First-principles data

We ran DFT-r2SCAN on Sc2PC2 [I4/mmm] and found that its energy of formation is -0.59 eV/atom.
When Cu2AgIr [P4/mmm] is calculated with DFT-PBE (remark: doubtful: it includes the strain energy of another functional's geometry), the energy of formation is 0.19 eV/atom.
When TiTaNbC3 [I4mm] is calculated with DFT-PBE, the energy of formation is -0.76 eV/atom.
We ran SevenNet-l3i5 (machine-learned potential) on Zr2HfC3 [I4/mmm] and found that its energy of formation is -0.91 eV/atom.
We ran DFT-r2SCAN on layered LiRhO2 [R-3m] and found that its energy of formation is -1.47 eV/atom.
We ran PET-MAD-S 1.6 (machine-learned potential) on MgGeN2 [R-3m] and found that its energy of formation is -0.52 eV/atom.
We ran MACE-MPA-0 (machine-learned potential) on cubic perovskite NiCaH3 and found that its energy of formation is -0.54 eV/atom.
When AgI [Fm-3m] is calculated with MACE-MPA-0 (machine-learned potential), the energy of formation is -0.31 eV/atom. Experimentally, AgI (phase not stated) has a formation enthalpy of -14.99 kcal/mol (calorimetry).
When Ti2CAl MAX phase is calculated with DFT-PBEsol, the energy of formation is -0.77 eV/atom.
We ran SCAN on Li3In2 [R-3m] (remark: doubtful: it includes the strain energy of another functional's geometry) and found that its energy of formation is -0.45 eV/atom. Experimentally, it has a formation enthalpy of -130.5 kJ/mol (298 K, solution calorimetry in liquid tin).
When RuHf2C [P63/mmc] is calculated with DFT-r2SCAN, the energy of formation is -0.65 eV/atom.
We ran vdW-DF-cx on IrCu [P-6m2] and found that its energy of formation is 0.15 eV/atom.
We ran DFT-PBEsol on Ga3Ta [I4/mmm] and found that its energy of formation is -0.23 eV/atom.
When CaRbAs [P4/nmm] is calculated with rev-vdW-DF2, the energy of formation is -0.87 eV/atom.
We ran DFT-PBE on MoWN [I-4m2] (remark: doubtful: it includes the strain energy of another functional's geometry) and found that its energy of formation is -0.18 eV/atom.
When B2NP [P-4m2] is calculated with DFT-r2SCAN, the energy of formation is -0.36 eV/atom.